DFT results

AlBNSb (space group P-6m2) by PET-MAD-S 1.6+D3(BJ) (machine-learned potential) => formation energy from the elements 0.26 eV/atom
Mo (molybdenum) by DFT (PBEsol) => mean atomic volume 15.3 Å³ per atom [measured: volume 15.57 Å³/atom (diffraction)]
YSc2In2N5 (space group R-3m), -0.5% biaxial strain in the (0001) plane by MACE-MPA-0 (machine-learned potential) => elastic strain energy 0.778 meV/atom, avg. in-plane stress (+ = tension) -1.981 GPa
Al6As2PSb3 (space group Cm), strained +2.25% in shear between [100] and [010] by RPBE => theoretical minimum vertical band gap 0.452 eV
As2Pd (space group I4/mmm) by PBE+D3(BJ) (remark: without LO-TO splitting) => maximum zone-center phonon frequency (no LO-TO splitting) 169 cm⁻¹
Ti4CAs (space group I-4m2) by DFT (PBEsol) => volumetric mass density 4.763 g/cm^3, average nearest-neighbor distance 2.166 angstrom, unit-cell edge length a 4.606 angstrom, c lattice constant 9.149 angstrom, average of the 6 shortest interatomic distances from the As site 2.349 angstrom
willemite-II Si3N4 (space group I-43d), -1.5% biaxial strain in the (111) plane by DFT (PBE) => elastic strain energy 8.557 meV/atom, avg. in-plane stress (+ = tension) -9.331 GPa
strontium zirconium ruthenium oxide (Sr2ZrRuO6) (space group P4/mmm) by DFT (PBEsol) => unit-cell edge length a 5.688 angstrom, c lattice constant 3.997 angstrom, volumetric mass density 5.953 g/cm^3, average nearest-neighbor distance 2.150 angstrom, min. Ru–1NN distance 1.967 angstrom, largest Ru–ligand distance in the first coordination shell 1.998 angstrom